DFT results

Q: What does GGA-PBEsol give for indium lithium oxide (InLi3O2) [Cmme]?
A: The formation energy is -1.29 eV per atom.

Task: estimate the GGA-PBEsol result for CdCuO2 [P-4m2].
Answer: formation energy -0.78 eV per atom

Task: estimate the r²SCAN result for Ag2BC2 [I4/mmm] (remark: doubtful: it includes the strain energy of another functional's geometry).
Answer: formation energy 1.18 eV per atom

Q: What does MACE-MPA-0 (machine-learned potential) give for zinc-blende BP [F-43m]?
A: The formation energy is -0.41 eV per atom.
When it is measured, the formation enthalpy is -0.5984 eV/atom (298 K, fluorine combustion calorimetry).